DFT results

When orthorhombic ZnInAlO4 (Imma) is calculated with DFT-PBE, the V/N is 11.5 Å³ per atom.
When tetragonal ordered W0.5Mo0.5O3 (P4mm) is calculated with SevenNet-0 (machine-learned potential), the V/N is 14.5 Å³ per atom.
When hexagonal ordered Pt2Ge1.5Si1.5 (P-6m2) (+2% uniaxial deformation along [11-20]) is calculated with DFT-r2SCAN, the V/N is 16.9 Å³ per atom.
We ran DFT-r2SCAN on Pb8S3Se5 (C2/m) and found that its V/N is 28.4 Å³ per atom.
We ran DFT-PBE on KBiZr2O6 (P4/mmm) and found that its V/N is 14.4 Å³ per atom.
We ran PET-MAD-S 1.6 (machine-learned potential) on tetragonal Mg3F2Br4 (I4/mmm) (under biaxial strain of +1.2% in the (001) plane) and found that its V/N is 25.9 Å³ per atom.
We ran DFT-PBE on trigonal CuGaO2 (P3m1) (P = 4 GPa) and found that its V/N is 12.0 Å³ per atom. When CuGaO2 (R-3m) at ambient pressure is measured, the volume is 11.32 Å³/atom (diffraction).
When double perovskite Cs2NaInCl6 is calculated with DFT-PBE, the V/N is 31.0 Å³ per atom.
We ran DFT-PBE on tetragonal Li2MnFeO4 (I-4m2) (-1% uniaxial deformation along [110]) and found that its V/N is 8.9 Å³ per atom.
When tetragonal ordered InP0.5As0.5 (I-42d) (under biaxial strain of +0.8% in the (100) plane) is calculated with GFN1-xTB (tight binding), the V/N is 27.4 Å³ per atom.
We ran DFT-PBEsol on tetragonal InSi2SbO8 (I-4m2) and found that its V/N is 10.8 Å³ per atom.
When B2 RuAl (Pm-3m) (-1.6% uniaxial strain along [001]) is calculated with DFT-PBE, the V/N is 13.5 Å³ per atom. Experimentally, unstrained RuAl (Pm-3m) has a volume of 13.39 Å³/atom (diffraction).
When rhombohedral SnSc2Te4 (R-3m) is calculated with rev-vdW-DF2, the V/N is 30.6 Å³ per atom.
We ran rigid-ion Morse (force field) on cubic BaSrZr2O6 (Fm-3m) (under biaxial strain of -0.8% in the (001) plane) and found that its V/N is 14.4 Å³ per atom.
When tetragonal MgNd (P4/mmm) (under biaxial strain of +2% in the (001) plane) is calculated with DFT-PBEsol, the V/N is 29.2 Å³ per atom. As measured, unstrained MgNd (Pm-3m) has a volume of 28.76 Å³/atom (diffraction).
When orthorhombic SiSe2 (Ibam) (+0.75% biaxial strain in the (001) plane) is calculated with PBEsol+D3 (remark: doubtful: it relaxed to a cell whose proportions differ from the given one's by over 8%), the V/N is 25.9 Å³ per atom. In the lab, unstrained SiSe2 (Ibam) shows a volume of 28.25 Å³/atom (diffraction).
When tetragonal K3NaCu4Mo4N8 (I-4m2) is calculated with PET-OMAD-S (machine-learned potential), the V/N is 15.8 Å³ per atom.
When cubic LuH2 is calculated with DFT-r2SCAN, the V/N is 10.4 Å³ per atom. As measured, it has a volume of 10.62 Å³/atom (diffraction).
We ran DFT-PBEsol on tetragonal WCo3PtNi3 (P-4m2) (-2% uniaxial deformation along [110]) and found that its V/N is 11.4 Å³ per atom.
When monoclinic ordered Ge0.5Si0.5O2 (C2) (under biaxial strain of -3% in the (001) plane) is calculated with rigid-ion Morse (force field), the V/N is 16.4 Å³ per atom.
When orthorhombic Nb2PtPdSi2 (Pmn2_1) (under biaxial strain of +2% in the (001) plane) is calculated with DFT-PBEsol, the V/N is 15.2 Å³ per atom.
We ran PET-OMAD-S+D3(BJ) (machine-learned potential) on trigonal ordered Hg0.5Zn0.5S (P3m1) and found that its V/N is 21.4 Å³ per atom.
When monoclinic NbWHf2O8 (Cm) is calculated with DFT-r2SCAN, the V/N is 13.0 Å³ per atom.
When hexagonal Sb2TlP3 (P-6m2) is calculated with MACE-MPA-0 (machine-learned potential), the V/N is 29.0 Å³ per atom.
We ran rigid-ion Morse (force field) on tetragonal Ba3ZrTi2O9 (P4mm) (under biaxial strain of -1% in the (001) plane) (remark: doubtful) and found that its V/N is 13.4 Å³ per atom.
We ran PBE+D3 on rhombohedral NaLuS2 (R-3m) and found that its V/N is 21.3 Å³ per atom. Experimentally, NaLuS2 (R-3m) has a volume of 21.69 Å³/atom (300 K, diffraction).
We ran DFT-PBE on half-Heusler NiMnSb (F-43m) (P = 5 GPa) and found that its V/N is 16.8 Å³ per atom. Experiment gives NiMnSb (F-43m) at ambient pressure a volume of 17.23 Å³/atom (diffraction).
We ran SevenNet-0 (machine-learned potential) on orthorhombic WTi2VO8 (Pmmm) (-1% uniaxial deformation along [100]) (remark: doubtful: it relaxed to a cell whose proportions differ from the given one's by over 8%) and found that its V/N is 11.1 Å³ per atom.
When monoclinic Au3CuSn4 (P2/m) (-2% uniaxial deformation along [001]) is calculated with DFT (LDA), the V/N is 20.8 Å³ per atom.
When trigonal Pb6C5Ge (P3m1) (P = 4.5 GPa) is calculated with DFT-PBEsol, the V/N is 19.1 Å³ per atom.
When In4SbAs3 (P-43m) is calculated with PET-MAD-S 1.6+D3(BJ) (machine-learned potential), the V/N is 29.5 Å³ per atom.
When tetragonal TiNbC2 (P4/mmm) is calculated with MACE-MPA-0 (machine-learned potential), the V/N is 10.8 Å³ per atom.